Ni4CoSi10 [R-3m], -0.75% uniaxial strain along [0001] / GGA-PBEsol / volume: 12.8 Å3/atom
t-Se, +1.6% biaxial strain in the (0001) plane / PBEsol+D3 (remark: without LO-TO splitting) / highest phonon wavenumber at q = 0 (without LO–TO splitting): 203 1/cm [lab value: unstrained Se (P3221): highest zone-centre phonon 237 cm⁻¹ (Raman-active A1 mode)]
CoNa5SO2 [P4/mmm] / PBE0 / net spin moment: 0.22 μ_B/atom
NbSe2, sheet / MS2 / density of states N(E) averaged over approximately EF ± 0.2 eV: 0.670 states/eV per atom
InSc2Y2N5 [C2/m] / GGA-PBEsol / volume: 12.7 Å3/atom
ordered Hf0.5Zr0.5S2 [C2/m], C2/m order with 67% unlike pairs / r2SCAN+rVV10 (remark: doubtful: it includes the strain energy of another functional's geometry) / ΔE relative to the C2/m ordered structure (33% unlike pairs): 0.353 meV per atom
PbGe [P63/mmc] / PET-MAD-S 1.6 (machine-learned potential) (remark: doubtful: it relaxed to a cell whose proportions differ from the given one's by over 8%) / relative energy vs. the I-4m2 polymorph: 37.76 meV per atom
Mo2NiLiO8 [C2/c] / r²SCAN / highest spin magnetic moment among all atomic sites: 1.830 μ_B
In2FeS4 [Fd-3m] / PET-OMat-S (machine-learned potential) / B0: 69 GPa
CsNbO3 [Amm2] / LDA / calculated Eg (direct): 4.249 eV
BiGaNi2 [Pmn21], +1.6% biaxial strain in the (001) plane / MACE-MPA-0 (machine-learned potential) / volume: 16.4 Å3/atom
HfCl3 [P-31m] / LDA (remark: doubtful: it includes the strain energy of another functional's geometry) / ΔHf: -1.89 eV/atom [lab value: HfCl3 (phase not stated): formation enthalpy -195 kcal/mol, or -2.11 eV/atom (298 K)]